Calculated properties

According to r²SCAN, rhombohedral ordered In0.125Ga0.375Al0.5Sb in R3m has a mean electron effective mass of 0.06 electron masses. According to r²SCAN, monoclinic MgV5O12 in C2 has a formation energy of -2.63 eV per atom. At the HSE06+D3 level, monoclinic In3Al3Se2Te4 in Cm shows a lattice constant a of 18.88 Å, a lattice constant b of 4.053 Å, a lattice constant c of 10.59 Å, a density of 4.671 g/cm³, a mean distance to the nearest neighbour of 2.628 Å and a β of the conventional cell of 106.3 °. According to r²SCAN, Mg2ScAu2Ga2 in R-3m has a volume of 18.5 Å³ per atom. According to r²SCAN, rhombohedral ordered Cd0.2Hg0.2Zn0.6Se in R3m has a mean electron effective mass of 0.08 electron masses. At the HSE06 level, ZnSe in I4/m shows a volume of 27.6 Å³ per atom. Experimentally, ZnSe (F-43m) has a volume of 22.76 Å³/atom (diffraction). According to r²SCAN, trigonal V6AlSn in P3 has a formation energy of -0.15 eV per atom. According to HSE06, CaLaGaGe in Amm2 (remark: without LO-TO splitting) has a highest zone-center phonon frequency of 200 cm⁻¹.